Calculated properties

Task: estimate the r2SCAN+D3(BJ) result for triclinic C$_{14}$H$_{4}$I$_{6}$N$_{4}$ (P-1) (remark: doubtful: two programs disagree under rVV10).
Answer: cell parameter along the b axis 8.641 angstrom

Q: What does r2SCAN give for orthorhombic RhNiPt$_{2}$Al$_{4}$ (Imm2) (uniaxially strained by -1.6% along [010])?
A: The cell parameter along the b axis is 5.868 angstrom, the ρ is 10.15 g/cc, the average nearest-neighbor distance ⟨d$_{NN}$⟩ is 2.572 angstrom and the mean transverse normal strain is 0.825 %.

Q: What does r2SCAN+D3(BJ) give for monoclinic C$_{28}$H$_{20}$N$_{2}$O$_{4}$ (C2/c) (external pressure of 1.5 GPa) (remark: doubtful: two programs disagree under rVV10)?
A: The cell parameter along the b axis is 5.180 angstrom and the change in cell volume is -7.252 %.
Measurements on C28H20N2O4 (C2/c) find a = 23.385, b = 5.364, c = 17.487 Å (single crystal, 123 K, single-crystal X-ray diffraction, on the paper's own axes).

Q: What does r2SCAN+D3(BJ) give for monoclinic C$_{2}$H$_{7}$ClN$_{4}$O$_{5}$ (P2$_{1}$/c) (remark: doubtful: two programs disagree under rVV10)?
A: The cell parameter along the b axis is 9.536 angstrom.

Task: estimate the rVV10 result for triclinic C$_{4}$H$_{10}$O (P1) (external pressure of 1.5 GPa) (remark: doubtful).
Answer: cell parameter along the b axis 5.273 angstrom and change in cell volume -8.384 %
Experimentally, C4H10O (P1) has a = 5.101, b = 5.531, c = 9.032 Å (110 K, powder X-ray diffraction, on the paper's own axes).

Task: estimate the rev-vdW-DF2 result for triclinic AsI$_{2}$ (P-1).
Answer: cell parameter along the b axis 7.006 angstrom, lattice constant c 7.536 angstrom, ρ 4.926 g/cc and average nearest-neighbor distance ⟨d$_{NN}$⟩ 2.606 angstrom

Q: What does r2SCAN give for orthorhombic CoNi$_{3}$Si$_{4}$ (Pmc2$_{1}$)?
A: The cell parameter along the b axis is 5.659 angstrom, the ρ is 6.114 g/cc, the average nearest-neighbor distance ⟨d$_{NN}$⟩ is 2.258 angstrom, the min. Ni–1NN distance is 2.265 angstrom and the distance from Ni to its farthest first-shell neighbor is 2.714 angstrom.

Task: estimate the r2SCAN+D3(BJ) result for ZnHg3P8 (C2/m) (+1.5% biaxial strain in the (100) plane).
Answer: cell parameter along the b axis 6.672 angstrom, average nearest-neighbor distance ⟨d$_{NN}$⟩ 2.292 angstrom, min. Hg–1NN distance 2.472 angstrom and distance from Hg to its farthest first-shell neighbor 2.485 angstrom

Q: What does HSE06+D3 give for orthorhombic SnCl$_{3}$Br (Pmn2$_{1}$)?
A: The cell parameter along the b axis is 6.940 angstrom, the lattice constant c is 6.586 angstrom, the ρ is 2.745 g/cc, the average nearest-neighbor distance ⟨d$_{NN}$⟩ is 2.321 angstrom, the min. Cl–1NN distance is 2.294 angstrom and the distance from Cl to its farthest first-shell neighbor is 2.295 angstrom.

Task: estimate the r2SCAN+D3(BJ) result for monoclinic C$_{20}$H$_{8}$Cl$_{4}$N$_{2}$ (P2$_{1}$/c).
Answer: cell parameter along the b axis 12.05 angstrom, lattice constant c 17.05 angstrom, ρ 1.756 g/cc, average nearest-neighbor distance ⟨d$_{NN}$⟩ 1.274 angstrom, conventional-cell β 97.79 ° and min. Cl–1NN distance 1.719 angstrom

Task: estimate the PBEsol result for Ba4Au2AsP (P2/m).
Answer: cell parameter along the b axis 4.694 angstrom, lattice constant c 8.133 angstrom, ρ 6.175 g/cc, average nearest-neighbor distance ⟨d$_{NN}$⟩ 3.224 angstrom and conventional-cell β 110.2 °

Task: estimate the r2SCAN result for monoclinic UCd$_{2}$O$_{5}$ (C2/c) ((001) in-plane biaxial strain of +3%) (remark: doubtful: two programs disagree under PBEsol).
Answer: cell parameter along the b axis 5.529 angstrom and distance from Cd to its farthest first-shell neighbor 2.418 angstrom

Q: What does r2SCAN+D3(BJ) give for orthorhombic C$_{6}$H$_{13}$ClN$_{2}$ (Cmc2$_{1}$)?
A: The cell parameter along the b axis is 10.05 angstrom, the lattice constant c is 9.933 angstrom, the ρ is 1.395 g/cc, the average nearest-neighbor distance ⟨d$_{NN}$⟩ is 1.144 angstrom, the min. H–1NN distance is 1.056 angstrom and the distance from H to its farthest first-shell neighbor is 1.090 angstrom.
As measured, it has a = 7.368, b = 10.076, c = 10.227 Å (295 K, diffraction, on the paper's own axes).

Q: What does r2SCAN give for monoclinic C$_{4}$H$_{7}$I$_{2}$NS$_{2}$ (Cc) (uniaxially strained by +0.8% along [010])?
A: The cell parameter along the b axis is 6.037 angstrom, the ρ is 2.516 g/cc, the average nearest-neighbor distance ⟨d$_{NN}$⟩ is 1.410 angstrom, the min. N–1NN distance is 1.321 angstrom and the distance from N to its farthest first-shell neighbor is 1.463 angstrom.
When C4H7I2NS2 (Cc) is measured, a = 16.121, b = 5.95, c = 13.105 Å (293 K, X-ray diffraction, on the paper's own axes).

Q: What does PBEsol give for an isolated sheet of Hf$_{3}$S$_{4}$Se$_{2}$ (remark: doubtful)?
A: The cell parameter along the b axis is 18.84 angstrom.

Q: What does HSE06 give for monoclinic ScBi$_{2}$SeS$_{3}$Cl (Cm) ((001) in-plane biaxial strain of -0.75%)?
A: The cell parameter along the b axis is 3.805 angstrom.